DFT results

In2Zr (space group #70)
functional: DFT (LDA)
formation energy: -0.2 eV/atom
observed: In2Zr (I41/amd): formation enthalpy = -114.6 kJ/mol (298 K, drop solution calorimetry in liquid aluminium)

C2HfMo (space group #194)
functional: DFT-HSE06
formation energy: -0.6 eV/atom

InRhTi4 (space group #123)
functional: r2SCAN+D3(BJ)
formation energy: -0.4 eV/atom

S4Sc2Sr (space group #97)
functional: AM05
remark: doubtful: it includes the strain energy of another functional's geometry
formation energy: -1.7 eV/atom